Crystal; Symmetry; System; Functional; Remark; Result; observed
Nb3B4; Immm; under biaxial strain of +2% in the (100) plane, other dimensions fixed; GGA-PBEsol; -; "mean density of states in a window of roughly ±0.2 eV centred on EF 0.306 states/eV per atom; strain energy per atom 16.88 meV per atom; average in-plane stress (tensile positive) 12.73 GPa"; -
Cd2Hg3S5; R3m; -2.4% uniaxial strain along [1-100]; r²SCAN; -; volume 25.7 Å^3/atom; -
Cs2LiCrH6; P-3m1; ferromagnetic; LDA+SOC; -; theoretical bandgap 1.82 eV; -
Y3Sc3RhPbSi; P-6; -; GGA-PBEsol; doubtful: the average over energy may be far from the value at the Fermi level itself, and can even change the other way; mean density of states in a window of roughly ±0.2 eV centred on EF 1.024 states/eV per atom; -
C10H11NTe; P-1; P = 1 GPa; HSE06+D3(BJ); -; electron effective mass m* 1.75 m_e; -
Gd2HgPtAl8Ge4; C2/m; -; r²SCAN; -; "mean density of states in a window of roughly ±0.4 eV centred on EF 0.218 states/eV per atom; spin polarisation near the Fermi level 3.97 %; maximum spin magnetic moment on a single atom 7.111 μB"; -
Y2Mn3NiSi4; P-4m2; -; DFT-LDA; -; "mean density of states in a window of roughly ±0.2 eV centred on EF 0.642 states/eV per atom; maximum spin magnetic moment on a single atom 1.871 μB"; -
CaMg2Ir; Cmcm; -; HSE; -; theoretical bandgap 0.00 eV; -
Ag3TaSeTe3; R3m; -; PET-OMat-S (machine-learned potential); -; enthalpy of formation -0.18 eV atom⁻¹; -
CsK2AsO4; I-42m; under uniaxial strain of +1% in the [110] direction, other dimensions fixed; HSE; -; theoretical bandgap 5.16 eV; -
GeSbTe3; R3m; -; r2SCAN+rVV10; -; volume 30.3 Å^3/atom; -
Ti5Si; Cmmm; -; GGA-PBEsol; doubtful: it relaxed to a cell whose proportions differ from the given one's by over 8%; bulk modulus B 131 GPa; -
CaIn3; Pm-3m; -; GGA-PBEsol; -; "cell parameter a 4.635 Å; mass density 6.413 g/cm3; mean NN distance 3.277 Å"; -
Cs2HgSnS4; C2; -; MACE-MPA-0 (machine-learned potential); -; "Voigt–Reuss–Hill shear modulus 7.06 GPa; polycrystalline Young's modulus (Hill) 18.70 GPa; Poisson's ratio (Voigt–Reuss–Hill average) 0.324; polycrystalline P-wave velocity 2.490 km s⁻¹; polycrystalline transverse sound velocity 1.270 km s⁻¹; Debye temperature (elastic) 131.0 K"; -
HgO; F-43m; -; DFT-LDA; -; volume 17.0 Å^3/atom; HgO (Imm2): volume 16.13 Å³/atom (diffraction)
cubic trivanadium silicide; -; under uniaxial strain of +1.5% in the [111] direction, other dimensions fixed; vdW-DF2; -; "mean density of states in a window of roughly ±0.2 eV centred on EF 1.640 states/eV per atom; strain energy per atom 1.819 meV per atom; uniaxial normal stress (compression negative) 3.395 GPa"; -